According to SCAN, tetragonal V₃B₂ (P4/mbm, no. 127) has a R(589 nm) of 53.78 %, a refractive index at 589 nm of 3.606, a k (589 nm) of 3.161, a refractive index at 193 nm of 1.919 and a k (193 nm) of 2.531. At the PET-OMat-S+D3(BJ) (machine-learned potential) level, monoclinic C₂As₂F₁₂N₂Te₄ (P2₁/c, no. 14) shows an atomic volume of 18.4 A^3/atom. According to evGW@r2SCAN, Na3NbO8 (I-42m) has a computed minimum vertical band gap of 7.144 eV. At the r2SCAN level, tetragonal KCoF₃ (P4/mmm, no. 123) shows an electronic DOS in a window of about ±0.4 eV centered on the Fermi energy of 0.698 states/eV per atom and a max. atomic spin moment ms of 2.731 μB. As measured, KCoF3 (P4/mmm) has an ordered moment of 3.33 μB (powder, for Co, neutron diffraction). According to PET-OMat-S (machine-learned potential), monoclinic Mn₅Fe (Cm, no. 8) (+1.6% biaxial strain in the (100) plane) has a strain energy per atom of 5.451 meV atom⁻¹ and a ⟨σ∥⟩ (tension positive) of 4.855 GPa. According to r2SCAN, KBrCl6 (C2/m) has an a of 7.882 Å, a lattice parameter b of 12.06 Å, a c lattice constant of 5.558 Å, a crystal density of 2.182 g/cm^3, an average nearest-neighbor distance ⟨dNN⟩ of 2.302 Å and a β (conventional cell) of 107.1 °. According to LDA, triclinic Mg₂V₂O₇ (P-1, no. 2) (-0.5% uniaxial strain along [010]) has a computed minimum vertical band gap of 2.910 eV. According to PBEsol, rhombohedral Sb₂Te₃ (R-3c, no. 167) (-2% uniaxial strain along [1-100]) has a strain energy per atom of -1.874 meV atom⁻¹ and an applied uniaxial stress (σ > 0 for tension) of 0.233 GPa. According to r2SCAN, cubic double perovskite Sr₂AlNbO₆ (+2.25% biaxial strain in the (111) plane, other dimensions held) (remark: doubtful: the result may have an error that comes from the set-up or the analysis) has an effective mass of electrons of 1.02 m₀. At the DSH level, Sr2MgI6 (C2/m) shows a computed minimum vertical band gap of 5.270 eV. At the SevenNet-0 (machine-learned potential) level, orthorhombic RuCrSb₂ (Pmc2₁, no. 26) shows a Hill shear modulus of 29.52 GPa, an E_Hill of 79.12 GPa, an isotropic Poisson ratio (VRH) of 0.340, a longitudinal sound velocity vl (polycrystalline) of 3.727 km/s, a transverse acoustic velocity vT in polycrystalline form of 1.834 km/s and a θD from the mean sound velocity of 230.8 K. At the PET-MAD-S 1.6 (machine-learned potential) level, orthorhombic NaAg₃HfS₄ (Ima2, no. 46) shows an atomic volume of 24.2 A^3/atom. According to vdW-DF-C09, monoclinic PtTaNbTe₆ (Cm, no. 8) (+3% biaxial strain in the (001) plane) has an electronic DOS in a window of about ±0.2 eV centered on the Fermi energy of 0.286 states/eV per atom. According to PBEsol+DMFT, Pd2CoNiSb8 (P-1) has a computed Eg of 0.00 eV. At the PET-OMat-S (machine-learned potential) level, In3Ga4AlAs8 (Pm) shows a formation enthalpy of -0.29 eV per atom. At the LDA level, cubic TiGa₃ (Pm-3m, no. 221) (on the lattice of TiAl3) shows a computed Eg of 0.00 eV. Experiment gives unstrained TiGa3 (tetragonal, I4/mmm) a band gap of 0 eV (a metal, no gap).